Crystal, Space group, Theory, Result, observed
MnTcTa₂, "Fm3̄m, #225", r²SCAN, net magnetic moment 0.00 μB/atom, -
VMg₂N₃, "Cc, #9", "r2SCAN, of the electrons alone, at long wavelengths", refractive index 2.492; birefringence 0.270, -
CaTe₃, "P4/mmm, #123", r2SCAN+rVV10, energy above competing phases 74 meV/atom; states at Fermi level 0.29 per eV per atom, -
Na3AsS4, R3c, r²SCAN, net magnetic moment 0.00 μB/atom, -
beta-lead tellurite, -, "at 0 K, r2SCAN+rVV10", largest clamped Pockels coefficient r 2.25 pm/V; largest clamped n³r 25.1 pm/V; clamped n³r over the permittivity along the field in the best direction 1.01 pm/V, -
SiH2, C2/m, the Bethe-Salpeter equation (on r2SCAN's bands), binding energy of the lowest singlet exciton by the Bethe-Salpeter equation 0.719 eV; height of the first bright exciton above the lowest singlet 0.000 meV; total oscillator strength of the first bright exciton 10.05 per nm³; best-polarised oscillator strength of the first bright exciton 30.1 per nm³; height of the lowest singlet exciton above the lowest triplet 274.4 meV, -
La2Ge2I, P63/mmc, r2SCAN+rVV10, highest plasma frequency of any direction 3.72 eV; ratio of the middle to the lowest plasma frequency 2.0, -
alpha-TeO2, P41212, HSE06, theoretical least direct gap 4.20 eV; density 5.75 g/cm³; energy above competing phases 12 meV/atom, "smallest direct gap = 3.79 eV (alpha-TeO2 (paratellurite), powder, diffuse reflectance spectroscopy), density = 5.99 g/cm³ (tetragonal, 298 K, X-ray density)"
AlYSi, "Cmcm, #63", PBE, theoretical band gap 0.00 eV, -
Cu₂ZrLi, "Fm3̄m, #225", r²SCAN, volume 15.0 Å³/atom, -
Cu₇Li₁₁Sb₂, "P3̄m1, #164", "r2SCAN, from the optical spectrum", plasma energy of the free electrons 3.47 eV, -
Sn₂BrF₃, "P2₁3, #198", r²SCAN, formation energy -2.04 eV/atom, -